Calculated properties

compound & space group & case & observed & functional & remark & result \\
\hline
Sn$_{2}$Nb$_{2}$O$_{7}$ & Fd$\bar{3}$m, cubic & - & band gap 2.3 eV (powder, diffuse reflectance absorption edge) & HSE06 & - & calculated bandgap 1.53 eV \\
LuNb3O6 & R-3 & - & - & r2SCAN & - & cell volume per atom 14.4 Å³ per atom \\
FeSi22O44(PO4) & P1 & - & - & HSE06 & - & calculated bandgap 4.92 eV \\
Na$_{4}$Zn$_{3}$S$_{5}$ (011) & Pnma, orthorhombic & - & - & r2SCAN & - & surface energy γ 0.50 J/m² \\
Sr2LaTaO6 & Pc & - & - & r2SCAN & - & modulus of elasticity in shear 55 GPa; Young's modulus of elasticity 145 GPa \\
Tl$_{2}$Bi$_{2}$SnO$_{6}$ & P$\bar{3}$, trigonal & - & - & r2SCAN+rVV10 & - & compression modulus 40 GPa \\
Zn$_{2}$NCl & Pna2$_{1}$, orthorhombic & - & - & r2SCAN & - & cell volume per atom 16.9 Å³ per atom \\
BiCdSbO6 & P42nm & - & - & r2SCAN+rVV10 & - & calculated bandgap 0.00 eV \\
Os$_{2}$As$_{2}$TeSe & P2$_{1}$, monoclinic & - & - & r2SCAN+rVV10 & - & cell volume per atom 19.0 Å³ per atom \\
TaMo$_{2}$C$_{3}$ & P6$_{3}$/mmc, hexagonal & - & - & PBEsol & - & magnetic moment per atom 0.00 Bohr magnetons per atom \\
NiPt & R-3m & - & - & r2SCAN & - & cell volume per atom 13.3 Å³ per atom \\
SbAs$_{7}$O$_{20}$ & P1, triclinic & - & - & r2SCAN & - & density 4.83 g/cm³; energy relative to competing phases 61 meV atom⁻¹; atomization energy per atom 4.03 eV per atom \\
LiTl$_{11}$Pa$_{4}$F$_{32}$ & Amm2, orthorhombic & - & - & PBE0 & - & calculated bandgap 5.10 eV \\
Pb4Mg2Nb3SbO20 & Amm2 & - & - & r2SCAN & - & cell volume per atom 12.5 Å³ per atom \\
K$_{2}$CaSnO$_{4}$ (31$\bar{1}$) & C2/m, monoclinic & - & - & RPBE & relaxed again to a volume 8% larger than its try's & adsorption energy of atomic hydrogen at the GGA-RPBE level -0.12 eV \\
Zr$_{3}$TiO & Pm$\bar{3}$m, cubic & - & - & r2SCAN+rVV10 & - & cell volume per atom 17.8 Å³ per atom \\
CuZr$_{2}$N$_{3}$ (10$\bar{1}$2) & P6$_{3}$/mmc, hexagonal & - & - & r2SCAN & - & surface energy γ 1.82 J/m² \\
Bi$_{2}$HgO$_{4}$ & C2/m, monoclinic & - & - & r2SCAN+rVV10 & - & compression modulus 50 GPa \\
FeGa$_{7}$(BAs$_{4}$O$_{16}$)(AsO$_{4}$)$_{5}$ & C2, monoclinic & - & - & r2SCAN+U & the magnetic order is undecided & maximum local moment m$_{max}$ 3.84 Bohr magnetons \\
BaRuSi & P4/nmm, tetragonal & - & - & r2SCAN & - & density 4.95 g/cm³; energy relative to competing phases -26 meV atom⁻¹; atomization energy per atom 4.96 eV per atom; density of states at the Fermi level 0.49 per eV per atom \\
K$_{2}$O$_{2}$ & P$\bar{6}$2m, hexagonal & - & - & r2SCAN & - & modulus of elasticity in shear 17 GPa; Young's modulus of elasticity 43 GPa \\
Mg3ZnS4 & Pmn21 & - & - & HSE06 & - & calculated lowest direct bandgap 4.25 eV \\
LaAsS & Pnma & - & - & r2SCAN+rVV10 & - & cell volume per atom 23.7 Å³ per atom \\
GaSiAs (010) & Imm2, orthorhombic & - & - & r2SCAN & - & surface energy γ 0.72 J/m² \\
Cu$_{2}$MgSiSe$_{3}$S & Pmn2$_{1}$, orthorhombic & carriers: holes & - & HSE06 with spin-orbit coupling where it matters, at 300 K & - & valence-band DOS effective mass m$_{d}$* from HSE06 0.93 mₑ \\
MgZnSe$_{4}$ & P2$_{1}$/c, monoclinic & - & - & r2SCAN & - & compression modulus 60 GPa \\
MnTi$_{2}$O$_{6}$ (131) & Fddd, orthorhombic & on: cation & - & r2SCAN+U & - & adsorption energy of NH$_{3}$ at a cation site -1.50 eV \\
CsYS$_{2}$ & R$\bar{3}$m, rhombohedral & - & - & HSE06 & - & calculated lowest direct bandgap 3.69 eV; calculated SOC-corrected band gap 3.02 eV \\
SrLaIn$_{2}$As$_{3}$ & P6$_{3}$mc, hexagonal & - & - & r2SCAN+rVV10 & - & formation energy per atom -1.06 eV per atom \\
(101) RbK2TaO8 surface & #121 & - & - & r2SCAN+rVV10 & about 1.9 eV more on a face of like energy & ionisation energy I at the semilocal level 4.30 eV; EA (semi-local DFT) 0.32 eV \\
Ca$_{2}$Sb & I4/mmm, tetragonal & - & - & r2SCAN+rVV10 & - & compression modulus 39 GPa \\
Mo$_{4}$Cr$_{4}$Re$_{4}$Si$_{23}$ & C2, monoclinic & - & - & r2SCAN & - & cell volume per atom 12.8 Å³ per atom \\